Computed values

| crystal | symmetry | case | measured | theory | result |
|---|---|---|---|---|---|
| C4H12Si | Pnma | at 6 GPa | - | DD-r²SCANH | calculated direct band gap 9.797 eV |
| Mg2SnCdO4 | Pmm2, #25 | - | - | rev-vdW-DF2 | calculated direct band gap 1.357 eV |
| PdO2F2 | P-1, #2 | at p = 2 GPa | - | rev-vdW-DF2 | calculated direct band gap 0.975 eV |
| Ca2C | Fm-3m, #225 | - | - | M05-2X | calculated direct band gap 3.163 eV |
| ordered InSe0.5S0.5 | P-6m2, #187 | (0001) in-plane biaxial strain of +2%, no out-of-plane cell relaxation | - | GW (G0W0 from PBE) | calculated direct band gap 0.862 eV |
| zircon VScO4 | - | (001) biaxial strain, ε = +3% | unstrained VScO4 (I41/amd): optical gap 3.49 eV (77 K, lowest band of the luminescence excitation spectrum) | M06-SX | calculated direct band gap 4.961 eV |
| IrTeBr | R3m | - | - | HSE06 | calculated direct band gap 2.239 eV; hole effective mass mh* harmonically averaged over directions 0.724 m_e |
| Sr6SbP5 | P31m, #157 | in the Ca6SbP5 lattice | - | B3PW91 | calculated direct band gap 2.213 eV |